cesium hexafluorozirconate in P-3m1 by r2SCAN meta-GGA → mass per unit volume 4.429 g/cc, avg. NN distance rNN 2.259 Å, a 6.400 Å, unit-cell parameter c 4.979 Å, mean bond length between the Zr site and its 6 nearest neighbours 2.019 Å [experimental value: a = 6.41, c = 5.01 Å (diffraction)]
IrRhPt10 in C2/m, +3% biaxial strain in the (001) plane by PET-MAD-S 1.6 (machine-learned potential) → strain energy Es 14.87 meV per atom, average in-plane stress (tensile positive) 4.992 GPa
ScLa2Y in I-4m2 by r2SCAN+SOC (remark: doubtful: the average over energy may be far from the value at the Fermi level itself, and can even change the other way) → electronic DOS in a window of about ±0.2 eV centered on the Fermi energy 1.815 states/eV per atom
C54-titanium disilicide, biaxial ε∥ = +2%, (010) plane by HSE06 hybrid DFT → electronic DOS in a window of about ±0.2 eV centered on the Fermi energy 0.296 states/eV per atom
Ba3FeBi2O9 in P-3m1, under +4.5% shear between [11-20] and [1-100] by HSE06 hybrid DFT → magnetization M 0.31 μB per atom
BaMgPH in P6_3mc by HSE06 hybrid DFT → calculated E_gap 1.88 eV
MgCdZn2Se4 in Amm2 by r2SCAN+D3(BJ) → cell volume per atom 24.7 A^3/atom
Ba2Sr3Pd in Immm, biaxial ε∥ = -1.6%, (001) plane by DFT (PBEsol) → lowest zone-center optical phonon frequency (negative if imaginary) 30.03 1/cm
InGeO3 in P-31m by DFT (PBEsol) → cell volume per atom 14.6 A^3/atom
KHBr2 in R-3m, -1.2% uniaxial deformation along [1-100] by r2SCAN meta-GGA → calculated E_gap 5.24 eV
orthorhombic BaSi2 in Pnma, +0.5% uniaxial strain along [001] by DFT (PBEsol) → strain energy Es 0.112 meV per atom, stress along the uniaxial loading direction (positive for tension) 0.259 GPa
K2CaTiS4 in P2/m by r2SCAN+D3(BJ)-ATM → average electron effective mass 0.79 mₑ